[GGA-PBE] In2GaAlSe6 (space group R3), +3% axial strain in the [0001] direction: lattice constant a = 6.704 Å, lattice constant c = 18.90 Å, density = 5.418 g/cm³, mean distance to the nearest neighbour = 2.620 Å, shortest distance from In to its first shell of neighbours = 2.712 Å, longest distance from In to its first shell of neighbours = 2.956 Å
[Stillinger-Weber (force field)] CdHgZnTe3 (space group Cc): bulk modulus = 46 GPa
[PBE+D3(BJ)] As2Se3 (space group C2/m): lattice constant a = 13.21 Å, lattice constant b = 3.747 Å, lattice constant c = 9.262 Å, density = 5.636 g/cm³, mean distance to the nearest neighbour = 2.538 Å, β of the conventional cell = 96.10 °; vs lab value: a = 13.37, b = 3.73, c = 9.31 Å (powder, diffraction, on the paper's own axes); As2Se3 (amorphous): density 4.63 g/cm³
[WC] NiAg3 (space group P4/mmm), -1.5% axial strain in the [110] direction (remark: doubtful): density of states within about 0.2 eV of the Fermi level = 0.561 states/eV per atom
[GGA-PBE] HfNbO4 (space group I-4m2): formation energy = -2.98 eV/atom
[GW (G0W0 from PBE)] rock-salt CaSe (space group Fm-3m): theoretical band gap = 3.81 eV; vs lab value: band gap 3.85 eV (NaCl structure, 2 K, indirect, X-Gamma)
[r2SCAN meta-GGA] MgZn (space group Pm-3m), at a pressure of 2.5 GPa: volume = 16.6 Å³/atom
[GGA-PBE] monoclinic NaOH, uniaxial ε_[001] = +1.6%, ε_⊥ = 0: theoretical band gap = 2.80 eV
[GGA-PBEsol] ZrHfSiO6 (space group P2), uniaxial ε_[010] = +4.5%, ε_⊥ = 0 (remark: doubtful): hole mass (harmonic mean over directions) = 2.381 m_e, energy relative to the unstrained cell = 13.89 meV/atom
[PBE+D3(BJ)] WMo3S8 (space group Imm2), +3% biaxial strain in (010), no Poisson relaxation: mean electron effective mass = 0.60 m_e
[PBE+D4] Cd2Cl3Br (space group P3m1): volume = 26.1 Å³/atom
[rSCAN] TiAl (space group P4/nmm), -1.5% axial strain in the [100] direction: density of states within about 0.2 eV of the Fermi level = 0.885 states/eV per atom, mean Fermi velocity = 2.693 10⁵ m/s, energy relative to the unstrained cell = 1.847 meV/atom, uniaxial stress, positive in tension = -2.670 GPa
[PBEsol+U] corundum V2O3 (space group R-3c), +1.5% isotropic strain within the (0001) plane: largest spin moment on one atom = 1.844 μB; vs lab value: unstrained V2O3 (R-3c): ordered moment 1.2 μB (for V)
[MACE-MPA-0 (machine-learned potential)] HfSi2 (space group Immm) (remark: doubtful: it relaxed to a cell whose proportions differ from the given one's by over 8%): shear modulus (Hill average) = 47.50 GPa, Young's modulus (Hill average) = 127.1 GPa, energy relative to the Fddd structure = 148.4 meV/atom, Poisson's ratio (Hill average) = 0.338, longitudinal speed of sound in a polycrystal = 4.900 km/s, transverse speed of sound in a polycrystal = 2.425 km/s
[AM05] Cd3GaN (space group Pm-3m), constrained to the Zn3GaN lattice: density of states within about 0.2 eV of the Fermi level = 0.399 states/eV per atom
[WC] SrCoNO2 (space group P4/mmm), +2.4% axial strain in the [110] direction: theoretical band gap = 0.00 eV
[PET-OMat-S (machine-learned potential)] ScCu3In2O6 (space group C2/m), +1.6% biaxial strain in the (001) plane: volume = 14.2 Å³/atom
[GGA-PBEsol] Cd2SSe (space group P3m1), +1.5% biaxial strain in the (0001) plane (remark: without LO-TO splitting): highest zone-center phonon frequency = 257 cm-1
[GGA-PBE] MnPb (space group P2_13): net magnetic moment = 1.57 μB/atom
[GGA-PBE] HfZrSi2Se8 (space group I-4m2): lowest optical phonon at the zone centre (negative if imaginary) = -45.25 cm⁻¹
[CHGNet 0.3.0 (machine-learned potential)] In3GaN4 (space group P3m1), -1% isotropic strain within the (0001) plane: energy relative to the unstrained cell = 1.637 meV/atom, mean in-plane stress, positive in tension = -1.707 GPa
[GGA-PBEsol] PtTe2, ultrathin sheet: electron affinity = 4.06 eV
[RPBE] Zr5CN4 (space group R-3m): density of states within about 0.2 eV of the Fermi level = 0.324 states/eV per atom
[MACE-MPA-0 (machine-learned potential)] TaNbCo6 (space group P4/mmm): elastic constant C44 = 147.1 GPa